DFT results

When rutile SnO2 (P42/mnm) (started as rutile) is calculated with rev-vdW-DF2, the V/N is 12.7 A^3/atom. In experiments on it, the volume is 11.91 Å³/atom (diffraction).

When hcp Ba (P63/mmc) is calculated with r2SCAN, the V/N is 66.4 A^3/atom. In the lab, Ba (Im-3m) shows a volume of 63.44 Å³/atom (300 K, diffraction).

We ran PBE on the Sc-Cu compound ScCu₂ (I4/mmm, #139) and found that its V/N is 15.3 A^3/atom.

We ran PBE on BaSrCl4 (P4/mmm) and found that its V/N is 31.4 A^3/atom.

We ran MACE-MPA-0 (machine-learned potential) on TiNbCN (Pmm2) and found that its V/N is 10.9 A^3/atom.

We ran PET-OMat-S (machine-learned potential) on rhombohedral Al4C3 (R-3m) (at 4 GPa) and found that its V/N is 11.4 A^3/atom. Experiment gives Al4C3 (R-3m) at ambient pressure a volume of 11.42 Å³/atom (diffraction).

When the Mo-Ir-Co compound MoIrCo₂ (P4/mmm, #123) is calculated with PBE, the V/N is 12.7 A^3/atom.

When wolfram (P6/mmm, #191) is calculated with PBEsol, the V/N is 16.1 A^3/atom. As measured, W (Im-3m) has a volume of 15.85 Å³/atom (298 K, diffraction).

When B2 YTl is calculated with PET-OMAD-S (machine-learned potential), the V/N is 26.0 A^3/atom. As measured, YTl (Pm-3m) has a volume of 26.39 Å³/atom (diffraction).

When B1 cadmium(II) telluride is calculated with LDA, the V/N is 26.6 A^3/atom. In experiments on CdTe (F-43m), the volume is 34.01 Å³/atom (diffraction).

We ran AM05 on potassium fluoride (Fm-3m, #225) (at 10 GPa) and found that its V/N is 15.8 A^3/atom. As measured, KF (Fm-3m) at ambient pressure has a volume of 19.11 Å³/atom (diffraction).

When WNbGeSi₃ (P4mm, #99) is calculated with PBE, the V/N is 14.6 A^3/atom.

When the Co-Ni-Al compound CoNi₃Al₄ (Im-3m, #229) is calculated with PBEsol, the V/N is 11.6 A^3/atom.

When zincblende zinc monoselenide (F-43m, #216) (+1% biaxial strain parallel to (110)) is calculated with LDA, the V/N is 22.5 A^3/atom. Experiment gives unstrained ZnSe (F-43m) a volume of 22.55 Å³/atom (diffraction).

We ran WC on beryllium zinc sulfide (BeZnS₂) (P3m1, #156) (uniaxial strain ∥ [0001]: +2%) and found that its V/N is 16.9 A^3/atom.

We ran SevenNet-l3i5 (machine-learned potential) on WMoGe (I-4m2) and found that its V/N is 17.0 A^3/atom.

When ordered ZnS₀.₅Te₀.₅ (P3m1, #156) (at 0.5 GPa) is calculated with Stillinger-Weber (force field), the V/N is 24.1 A^3/atom.

We ran MEAM (force field) on B20 PtAl (at 5 GPa) and found that its V/N is 14.2 A^3/atom.

We ran EAM (force field) on TaMo2Pt (P42/mmc) and found that its V/N is 16.6 A^3/atom.

We ran PET-OMAD-S (machine-learned potential) on the Ag-In compound AgIn (P-3m1, #164) and found that its V/N is 20.4 A^3/atom.

We ran WC on tetragonal magnesium dihydride and found that its V/N is 10.0 A^3/atom. Experiment gives MgH2 (P42/mnm) a volume of 10.27 Å³/atom (diffraction).

When antiperovskite Sc3InC (Pm-3m) is calculated with PBEsol, the V/N is 18.3 A^3/atom.

We ran PET-OMAD-S (machine-learned potential) on ordered Hf₀.₂₅Ti₀.₇₅B₂ (P6/mmm, #191) and found that its V/N is 8.8 A^3/atom.

When GaBP₂ (P3m1, #156) (at 3 GPa) is calculated with r2SCAN+rVV10, the V/N is 15.3 A^3/atom.

When Al2BP3 (P3m1) is calculated with PET-OMat-S (machine-learned potential), the V/N is 17.8 A^3/atom.

When hcp La (P63/mmc) (at 4 GPa) is calculated with r2SCAN, the V/N is 32.7 A^3/atom. As measured, La (Fm-3m) at ambient pressure has a volume of 37.13 Å³/atom (diffraction).

When hafnium zirconium carbide (HfZr₂C₃) (P-3m1, #164) is calculated with PBE, the V/N is 12.8 A^3/atom.

When fcc metallic silver (at 5 GPa) is calculated with SCC-DFTB (tight binding), the V/N is 18.4 A^3/atom. When Ag (Fm-3m) at ambient pressure is measured, the volume is 17.06 Å³/atom (diffraction).

When ordered Sc₀.₅In₀.₅N (P4/nmm, #129) is calculated with r2SCAN, the V/N is 12.1 A^3/atom.

When copper indium oxide (I-42d, #122) is calculated with AM05, the V/N is 14.0 A^3/atom. Experiment gives CuInO2 (R-3m) a volume of 13.60 Å³/atom (diffraction).

When L12 LuAl₃ (Pm-3m, #221) is calculated with r2SCAN, the V/N is 18.0 A^3/atom.

We ran PET-OMat-S (machine-learned potential) on NiAs-type IrSn (P6₃/mmc, #194) (+0.8% biaxial strain parallel to (0001)) and found that its V/N is 20.1 A^3/atom. Measurements on unstrained IrSn (P63/mmc) find a volume of 19.05 Å³/atom (diffraction).